Crystal & Symmetry & Case & Functional & Remark & Result & experimental value \\
\hline
TaNbCr3Mn & R3m & - & GGA-PBE & - & calculated electronic band gap 0.00 eV & - \\
Tl2TaNbS5O & Pmmm & - & PET-OMAD-S (machine-learned potential) & - & V/N 20.7 Å³/atom & - \\
Fe2PtNi & #123 & - & GGA-PBEsol & - & average DOS within approximately ±0.2 eV of the Fermi level 0.671 states/eV per atom; average vF 4.097 10⁵ m/s; spin polarisation near the Fermi level -27.35 %; largest on-site spin moment 2.703 μ_B & - \\
PbSnS2 & R3m & - & MACE-MPA-0 (machine-learned potential) & - & heat of formation -0.34 eV per atom & - \\
KSnP & P63mc & - & r²SCAN & - & heat of formation -0.45 eV per atom & - \\
Ti4AlSi3 & #6 & biaxial ε∥ = -1.6%, (010) plane & MACE-MPA-0 (machine-learned potential) & - & strain energy per atom 6.069 meV per atom; avg. in-plane stress (+ = tension) -4.117 GPa & - \\
PbVO2S & P4/mmm & at 9 GPa & GGA-PBE & - & unit cell dimension a 3.847 Å; c 4.732 Å; density ρ 7.641 g/cm³; mean distance to the closest neighbouring atom 2.171 Å; minimum distance from Pb to its nearest neighbors 2.720 Å; distance from Pb to its farthest first-shell neighbor 2.720 Å & - \\
Mn2PtNi5 & #47 & - & PET-OMat-S (machine-learned potential) & - & V/N 11.9 Å³/atom & - \\
WN & P63/mmc & - & GGA-PBE & - & vL (polycrystal) 6.582 km s⁻¹; vt (polycrystal) 3.844 km s⁻¹; Debye temperature (elastic) 587.3 K & - \\
cubic MnZrF6 & #225 & - & GGA-PBEsol & - & calculated electronic band gap 2.37 eV & - \\
NaAuC2N2 & #148 & pressurized to 2.5 GPa & r²SCAN+rVV10 & - & average electron effective mass 0.14 m_0 & - \\
FeB-type ZrSi & - & under +1.12% shear between [010] and [100] & GGA-PBEsol & - & mean distance to the closest neighbouring atom 2.579 Å; minimum distance from Zr to its nearest neighbors 2.704 Å; distance from Zr to its farthest first-shell neighbor 2.904 Å & - \\
CsCrS2 & #166 & - & GGA-PBEsol & without LO-TO splitting & highest phonon wavenumber at q = 0 (without LO–TO splitting) 306 cm⁻¹ & - \\
LaYO3 & #156 & - & GW (G0W0@PBEsol) & - & calculated minimum direct band gap 6.281 eV & - \\
VMo3P4 & #25 & - & LDA & - & average DOS within approximately ±0.2 eV of the Fermi level 0.555 states/eV per atom & - \\
ordered Na1.5Li0.5ZnS2 & #44 & under uniaxial strain of +2.4% in the [100] direction, other dimensions fixed & GGA-PBE & - & strain energy per atom 2.802 meV per atom; uniaxial stress (tension positive) 1.817 GPa & - \\
ordered HfTe0.5Se0.5S & - & isolated sheet, in-plane strain: +1%, biaxial & HSE06@PBE & - & IP 6.06 eV & - \\
TlI & - & isolated sheet, in-plane strain: +6%, biaxial & LAK & - & E_vac − E_CBM 2.51 eV & - \\
Mg3Ti2O7 & #36 & biaxial ε∥ = -1.2%, (001) plane & rigid-ion Morse (force field) & - & strain energy per atom 2.980 meV per atom; avg. in-plane stress (+ = tension) -3.942 GPa & - \\
Hf2SSe3 & P3m1 & -1% biaxial strain in the (0001) plane & MACE-MPA-0+D3(BJ) (machine-learned potential) & - & V/N 22.9 Å³/atom & - \\
InAuO & #67 & biaxial ε∥ = -0.75%, (001) plane & GGA-PBE & - & distance from In to its farthest first-shell neighbor 2.395 Å; lattice strain perpendicular to the (001) planes 1.315 % & - \\
Ru2CO & #187 & - & GGA-PBEsol & - & heat of formation 0.18 eV per atom & - \\
ScGe2SbTe5 & #156 & - & HSEsol & - & calculated electronic band gap 0.65 eV & - \\
ordered K0.5Li0.5Te & #194 & - & GGA-PBE & - & V/N 35.8 Å³/atom & - \\
FeRuNi2 & Fm-3m & - & MACE-MPA-0 (machine-learned potential) & not the ground state & V/N 12.4 Å³/atom & - \\
BeZnS2 & #156 & - & GGA-PBE & - & elastic constant C13 40.18 GPa; elastic constant C33 179.3 GPa; elastic constant C44 37.29 GPa & - \\
antifluorite Mg2Sn & #225 & - & GGA-PBEsol & - & bulk modulus K 44 GPa & bulk modulus 41 GPa \\
Bi2Te3 & #166 & - & PBE+D3(BJ) & - & V/N 33.4 Å³/atom & volume 33.87 Å³/atom (diffraction) \\
CoPt2Ni & #65 & biaxial ε∥ = -0.75%, (100) plane & GGA-PBEsol & not the ground state & distance from Pt to its farthest first-shell neighbor 2.695 Å; lattice strain perpendicular to the (100) planes 0.635 % & - \\
cubic BaSnO3 & - & - & r²SCAN & - & Hill-averaged shear modulus GH 102.3 GPa; aggregate Young's modulus Y (VRH) 252.4 GPa; elastic constant C11 291.7 GPa; elastic constant C12 90.47 GPa; elastic constant C44 103.5 GPa & shear modulus 99.9 GPa (ceramic, 298 K, 95% dense), Young's modulus 244 GPa (cubic, ceramic, 298 K, about 95% dense) \\
In2AlP3 & #44 & - & GGA-PBEsol & doubtful & static dielectric constant 12.7 & - \\
NaBaZrNbO6 & #216 & - & optB88-vdW & - & V/N 13.9 Å³/atom & - \\